DFT results

WMoS4 (P-6m2) was studied in PBE+D3(BJ) (remark: without LO-TO splitting), where its highest Γ-point phonon frequency equals 467 cm⁻¹. hexagonal silver oxide was studied in PET-MAD-S 1.6 (machine-learned potential) (remark: without LO-TO splitting), where its highest Γ-point phonon frequency equals 322 cm⁻¹. As measured, Ag2O (Pn-3m) has a highest zone-centre phonon of 540 cm⁻¹ (powder, 300 K, far-infrared absorption).